DFT results

At the PBE level, Al7P3As4 [C2] shows a cell length a of 12.59 angstrom, a b lattice parameter of 5.635 angstrom, a lattice parameter c of 8.908 angstrom, a theoretical density of 3.087 g cm⁻³, a mean NN distance of 2.415 angstrom and a β (conventional cell) of 98.16 deg.
At the PBEsol level, L11 PtCu(10-10) (3.9 Å slab) shows a specific surface energy of 2.1 J/m^2.
At the optB86b-vdW level, ZnCuAl4O8 [F-43m] (remark: doubtful) shows an electronic density of states near the Fermi level (within about 0.4 eV) of 0.240 states/eV per atom and a degree of spin polarisation around EF of -76.94 %.
When NiSi2 (Fm-3m) is measured, the work function is 5.03 eV. At the PBEsol level, fluorite-type NiSi2(110) (15.2 Å slab) shows a vacuum work function of 4.7 eV.
According to PBE, GeSiCSn(11-20) [R3m] (7.5 Å slab) (remark: doubtful: the gap is so narrow that the bands may be crossed or inverted) has a computed energy gap of 0.1 eV.
According to r2SCAN, lanthanum replacing actinium (La(Ac)) in AcN [P63mc] (1 out of 18) has a cell length a of 4.279 angstrom, a lattice parameter c of 6.250 angstrom, an average distance from the dopant site to its 4 nearest neighbors of 2.462 angstrom and a ΔV_atom/V_atom of -0.696 %.
Experimentally, the (111) surface of Au (Fm-3m) has a work function of 5.31 eV ((111) face). According to PBEsol, Au(111) [Fm-3m] (4.7 Å slab) has a vacuum work function of 5.5 eV.
At the PBEsol level, Ta2VSi6(001) [C222] (6.5 Å slab) shows a specific surface energy of 2.6 J/m^2.
In the lab, bulk CaMgSi (Pnma) shows a band gap of 0.26 eV (photoemission). According to PBEsol, CaMgSi(11-20) [P-6m2] (6.9 Å slab) has a computed energy gap of 0.0 eV.
At the PBEsol level, Mg2SnSiN4 [I-4] shows a minimum optical phonon frequency ω_min at the Γ point (imaginary modes negative) of 225.7 cm-1 and an average ε∞ of 5.223.
According to PBE, SiGe3C4 [Pm-3m] has a theoretical density of 6.112 g cm⁻³, a mean NN distance of 2.153 angstrom, a cell length a of 4.307 angstrom, a mean interatomic distance between germanium and its 6 nearest neighbouring atoms of 2.153 angstrom and a mean interatomic distance between silicon and its 6 nearest neighbouring atoms of 2.153 angstrom.
At the HSE06 level, the (111) surface of CdH2 [Fm-3m] (14.6 Å film) shows a computed energy gap of 0.0 eV.